AuAsO4 [I-4] | r2SCAN | electronic dielectric constant: 4.63 | ionic part of the relative permittivity: 2.17 | real part of the refractive index: 2.15 | optical birefringence: 0.508 | sub-bandgap reflectance: 0.133 | optical polarizability: 10.6 Å³ per formula unit
BaCa2PtO5 [Immm] | r2SCAN (remark: has imaginary modes) | electronic dielectric constant: 4.81 | real part of the refractive index: 2.19 | optical birefringence: 0.133 | sub-bandgap reflectance: 0.140 | optical polarizability: 16.9 Å³ per formula unit | largest ωLO among the polar modes: 818 cm^-1
hexagonal RbZnF3 [P6_3/mmc] | HSE06 | electronic dielectric constant: 2.24 | real part of the refractive index: 1.50 | optical birefringence: 0.005 | sub-bandgap reflectance: 0.040 | optical polarizability: 5.04 Å³ per formula unit; vs experimental value: RbZnF3 (Pm-3m): refractive index 1.508 (powder, at 589 nm, grain immersion)
Ag3PO4 [I-42m] | HSE06 | electronic dielectric constant: 3.50 | real part of the refractive index: 1.87 | optical birefringence: 0.006 | sub-bandgap reflectance: 0.092 | optical polarizability: 12.4 Å³ per formula unit; vs experimental value: Ag3PO4 (cubic H2_1, P-43n): refractive index 1.975 (at 589 nm)
HgZnTe2 [Pmn2_1] | r²SCAN and r²SCAN+rVV10 | electronic dielectric constant: 10.4 | ionic part of the relative permittivity: 5.07 | real part of the refractive index: 3.23 | optical birefringence: 0.067 | sub-bandgap reflectance: 0.278 | optical polarizability: 22.6 Å³ per formula unit
LiZnAsO4·H2O [Pna2_1] | HSE06 | electronic dielectric constant: 2.53 | real part of the refractive index: 1.59 | optical birefringence: 0.034 | sub-bandgap reflectance: 0.052 | optical polarizability: 9.32 Å³ per formula unit
AgInP2O7 [P2_1/c] | r2SCAN | electronic dielectric constant: 2.95 | ionic part of the relative permittivity: 5.94 | real part of the refractive index: 1.72 | optical birefringence: 0.022 | sub-bandgap reflectance: 0.070 | optical polarizability: 13.4 Å³ per formula unit
Cd3Te2Se [Cc] | r²SCAN and r²SCAN+rVV10 | electronic dielectric constant: 7.24 | ionic part of the relative permittivity: 3.18 | real part of the refractive index: 2.69 | optical birefringence: 0.007 | sub-bandgap reflectance: 0.210 | optical polarizability: 31.3 Å³ per formula unit
Y2ZrS5 [Pnma] | HSE06 | electronic dielectric constant: 7.67 | real part of the refractive index: 2.77 | optical birefringence: 0.058 | sub-bandgap reflectance: 0.220 | optical polarizability: 26.9 Å³ per formula unit
Ni(H2PO4)2·2H2O [P2_1/c] | HSE06 | electronic dielectric constant: 2.50 | real part of the refractive index: 1.58 | optical birefringence: 0.063 | sub-bandgap reflectance: 0.051 | optical polarizability: 14.4 Å³ per formula unit
CaHfV2O8 [I-4m2] | HSE06 | electronic dielectric constant: 4.05 | real part of the refractive index: 2.01 | optical birefringence: 0.195 | sub-bandgap reflectance: 0.113 | optical polarizability: 18.0 Å³ per formula unit
Ba3Si6O9N4 [P3] | r2SCAN | electronic dielectric constant: 3.12 | ionic part of the relative permittivity: 5.67 | real part of the refractive index: 1.77 | optical birefringence: 0.020 | sub-bandgap reflectance: 0.077 | optical polarizability: 30.7 Å³ per formula unit
BaSrTiSe4 [P2_1/m] | HSE06 | electronic dielectric constant: 5.41 | real part of the refractive index: 2.33 | optical birefringence: 0.084 | sub-bandgap reflectance: 0.159 | optical polarizability: 29.7 Å³ per formula unit
NaMn(SCN)3·3H2O [P-3] | r²SCAN+rVV10 and HSE06 | electronic dielectric constant: 3.02 | ionic part of the relative permittivity: 3.30 | real part of the refractive index: 1.74 | optical birefringence: 0.197 | sub-bandgap reflectance: 0.072 | optical polarizability: 25.3 Å³ per formula unit
Ba2La2CoTe2O12 [R-3] | HSE06 | electronic dielectric constant: 3.95 | real part of the refractive index: 1.99 | optical birefringence: 0.077 | sub-bandgap reflectance: 0.109 | optical polarizability: 31.0 Å³ per formula unit
ZnGaAsS [R3m] | r2SCAN | electronic dielectric constant: 7.95 | ionic part of the relative permittivity: 3.02 | real part of the refractive index: 2.82 | optical birefringence: 0.123 | sub-bandgap reflectance: 0.227 | optical polarizability: 14.2 Å³ per formula unit